Calculated properties

## YB2C2 (space group P4/mbm, tetragonal)
DFT-PBEsol results
K0: 186 GPa
measured: bulk modulus = 116 GPa (polycrystal)